Crystal & Space group & System & Theory & Remark & Result & lab value \\
\hline
rhombohedral Cd$_4$NaP$_3$ & No. 166 & - & GGA-PBEsol & - & calculated band-gap energy 0.00 eV & Cd4NaP3 (R-3m): band gap = 1.0 eV (nanostructure, diffuse reflectance) \\
hexagonal PPdSr & No. 194 & sulfur substitutional on phosphorus, sublattice concentration 1/8 & vdW-DF3-opt1 & doubtful & ΔE$_{sub}$ -1.08 eV & - \\
orthorhombic Ag$_2$SiSnTe$_4$ & No. 42 & neutral interstitial tin, supercell of 32 atoms & DFT-LDA & - & calculated widest gap in the density of states around E$_F$ 0.214 eV; calculated E$_{LUMO}$ − E$_{HOMO}$ 0.214 eV & - \\
trigonal Ir$_7$Rh$_2$(10-10) & No. 162 & 8.1-Å-thick slab & DFT-LDA & - & calculated band-gap energy 0.00 eV & - \\
tetragonal Au$_4$Pd$_3$Y(100) & No. 139 & 6.1-Å-thick slab & HSE12 & - & work function 4.59 eV & - \\
tetragonal Co$_2$Nb$_2$Rh & No. 127 & neutral cobalt vacancy, supercell of 30 atoms & r²SCAN & - & electronic DOS in a window of about ±0.4 eV centered on the Fermi energy 0.856 states/eV per atom & - \\
tetragonal BMg$_3$N$_3$ & No. 123 & silicon substitutional on nitrogen (6-fold site), sublattice concentration 1/24 & AM05 & doubtful: the moment doesn't fit the electron count, so bands are partly filled on this k-mesh & calculated widest gap in the density of states around E$_F$ 0.541 eV; calculated E$_{LUMO}$ − E$_{HOMO}$ 0.000 eV & - \\
tetragonal AlMgY$_2$ & No. 123 & tin substitutional on aluminum, sublattice concentration 1/8 & r²SCAN & - & ΔE$_{sub}$ -0.83 eV & - \\